First-principles data

With DFT (PBEsol), we obtain for ZnRhCa₂O₆ in C2/m (under 10 GPa) a spin polarization ratio near the Fermi energy of -9.73 %.
Calculations on Ge₂Hg₂STe₃ in P4/mmm with r2SCAN meta-GGA yield a calculated density of 7.516 g/cm3, a mean distance to the closest neighbouring atom of 2.716 Å, a lattice constant a of 4.223 Å, a unit-cell parameter c of 11.91 Å and an average of the 6 shortest interatomic distances from the Hg site of 2.983 Å.
With r2SCAN meta-GGA, we obtain for SrBi2NbO6 in R3 a power reflection coefficient at 589 nm of 14.79 %, an optical constant n at 589 nm of 2.169, an extinction coefficient at 589 nm of 0.374, an optical constant n at 193 nm of 1.916 and an extinction coefficient at 193 nm of 1.684.
Experimentally, SbSeI (Pnma) has a band gap of 1.66 eV. With GW (G0W0@PBE), we obtain for SbSeI in P6₃mc a calculated band gap of 1.63 eV.
With SevenNet-0+D3(BJ) (machine-learned potential), we obtain for Al₂Cd₂SiGeO₈F₂ in C2 a frequency of the lowest Γ-point optical mode (negative values denote imaginary frequencies) of 35.66 cm-1.
With DFT (PBEsol), we obtain for Fe₂Sb₃ in R-3c (-1.5% (0001) biaxial strain) a strain energy of 4.401 meV/atom and an average in-plane stress (tensile positive) of -2.491 GPa.
With r2SCAN meta-GGA, we obtain for SnTa₂Si₃C₆ in P1 an E_f of 0.55 eV/atom.
Calculations on Al₃In₅P₄Sb₄ in R3m (+0.8% (0001) biaxial strain) with DFT (PBEsol) yield a strain energy of 1.264 meV/atom and an average in-plane stress (tensile positive) of 0.902 GPa.
Calculations on Ag₃Rb₃As₂ in R-3m with DFT-LDA yield a calculated band gap of 1.29 eV.
Calculations on HgAu₂SiSTe₃ in Cm with TASK yield a hole conductivity effective mass (directional harmonic mean) of 0.193 m₀.
Calculations on Mg3MoN3 in Cmcm (+1.6% biaxial strain in the (001) plane, other dimensions held) with r2SCAN meta-GGA yield a density of electronic states g(E) within roughly 0.4 eV on either side of the Fermi level of 0.110 states/eV per atom, a strain energy of 5.952 meV/atom and an average in-plane stress (tensile positive) of 5.181 GPa.
Calculations on MoCdF₆ in R-3 with DFT (PBEsol) yield a largest on-site spin moment of 1.225 Bohr magnetons.
Calculations on GaMo in Pnma with r2SCAN-L yield an E_f of 0.14 eV/atom.
Measurements on unstrained MoN (P63mc) find a band gap of 0 eV (a metal, no gap). Calculations on MoN in P6₃/mmc (sheared by +1.5% between the [0001] and [11-20] axes) with HSE12 yield a calculated band gap of 0.00 eV.
Calculations on Sc₂TlRbSe₄ in P-6m2 with GAM yield an elastic Debye temperature θD of 217.8 K.
With MACE-MPA-0 (machine-learned potential), we obtain for In₂Au₂Cu in P-3m1 an E_f of -0.11 eV/atom.
With r2SCAN meta-GGA, we obtain for shandite-type In₂Ni₃Se₂ a density of electronic states g(E) within roughly 0.2 eV on either side of the Fermi level of 0.512 states/eV per atom.
Experiment gives unstrained SiC (4H, P63mc) a band gap of 3.26 eV (300 K). With DD-r2SCANH, we obtain for 4H-SiC (sheared by +3.6% between the [1-100] and [0001] axes) a calculated band gap of 3.25 eV.
Calculations on ordered In₀.₂₅Sc₀.₇₅N in R3m (+3.6% (0001) biaxial strain) with r2SCAN meta-GGA yield a lattice constant a of 3.607 Å, a unit-cell parameter c of 32.91 Å, a calculated density of 4.107 g/cm3, a mean distance to the closest neighbouring atom of 2.114 Å, a min. N–1NN distance of 2.088 Å and a maximum first-shell bond length around nitrogen of 2.201 Å.
Calculations on Ba3ZnAs2O in P4/mmm (at 2 GPa) with HSE06 hybrid DFT yield a calculated band gap of 0.98 eV.
Calculations on BaZn2Bi2 in P-3m1 with BEEF-vdW yield a cell volume per atom of 33.2 Å^3/atom.
Calculations on TlSr₃ in P4/mmm with DFT (PBEsol) yield a compression modulus of 18 GPa.
In experiments on SnWO4 (Pnna), the volume is 13.65 Å³/atom (diffraction). Calculations on alpha-SnWO₄ with r2SCAN meta-GGA yield a cell volume per atom of 13.8 Å^3/atom.
With DFT-LDA, we obtain for Y2Mn3OsSi4 in P-4m2 a net magnetization of 0.56 μ_B/atom.
Calculations on CoCu11 in C2/m with HSE06 hybrid DFT yield a net magnetization of 0.17 μ_B/atom.
Calculations on TiV₂S₄Se₂ in P3m1 (at the lattice parameters of V₂CrS₄Se₂) with rev-vdW-DF2 yield a density of electronic states g(E) within roughly 0.2 eV on either side of the Fermi level of 0.597 states/eV per atom, a spin polarization ratio near the Fermi energy of -25.02 % and a largest on-site spin moment of 0.696 Bohr magnetons.
With DFT (PBEsol), we obtain for Ni₄PtCo₄ in I4/mmm a net magnetization of 1.05 μ_B/atom.
With DFT (PBEsol), we obtain for CdPb₄S₅ in R-3m a calculated min. direct gap of 0.428 eV.
Calculations on Ni₇Ge in Fm-3m with DFT (PBEsol) yield a density of electronic states g(E) within roughly 0.2 eV on either side of the Fermi level of 1.295 states/eV per atom, a spin polarization ratio near the Fermi energy of -64.94 % and a largest on-site spin moment of 0.610 Bohr magnetons.
Experimentally, unstrained NpCuPO (P4/nmm) has a volume of 14.57 Å³/atom (100 K, diffraction). Calculations on NpCuPO in P4/nmm (+0.8% uniaxial strain along [001]) with DFT (PBEsol) yield a cell volume per atom of 14.0 Å^3/atom.
With MACE-MPA-0 (machine-learned potential), we obtain for Co2B in P63/mmc (on the lattice of Pt2B) a C11 of -8.38 GPa, a C12 of -26.85 GPa, a C13 of -60.33 GPa, a C33 of -70.12 GPa and a C44 of 14.63 GPa.
With DFT (PBEsol), we obtain for MgCa₄Sr in P4/mmm a cell volume per atom of 39.1 Å^3/atom.